Simulation summary

Compound	Space group	Case	Method	Remark	Result	expt.
(001) YInN2 surface	I41/amd	4.7 Å film	MACE-MPA-0 (machine-learned potential)	-	surface energy γ 0.88 J m-2	-
HfSn3S8	R-3m	neutral S vacancy (next to 1 Hf and 2 Sn), 24-atom cell, from the pure elements	MACE-MPA-0 (machine-learned potential)	-	formation energy E_f 1.48 eV	-
GaS	R-3m	-	SevenNet-0+D3(BJ) (machine-learned potential)	-	volume per atom 21.7 Å³/atom	GaS (P63/mmc): volume = 21.57 Å³/atom (diffraction)
BiSb3Se6	Cm	two-dimensional crystal, 2 layers	LDA	-	electron affinity 5.32 eV	-
TaWMo	I4mm	-	r2SCAN	-	lattice parameter a 3.195 Å; c-axis lattice parameter 9.657 Å	-
GaSe	P-6m2	two-dimensional crystal, 3 layers	LDA	-	valence band maximum below the vacuum level 5.52 eV	GaSe (P-6m2): ionisation energy = 5.4 eV (ultraviolet photoemission in ultrahigh vacuum)
LaBi3Sc2Al2O12	P-4	-	PW91	doubtful: it includes the strain energy of another functional's geometry	formation energy -2.55 eV atom⁻¹	-
(10-10) 2H-GaCuO2 surface	P63/mmc	13.1 Å film	r2SCAN+D3(BJ)-ATM	-	electron affinity 4.02 eV	-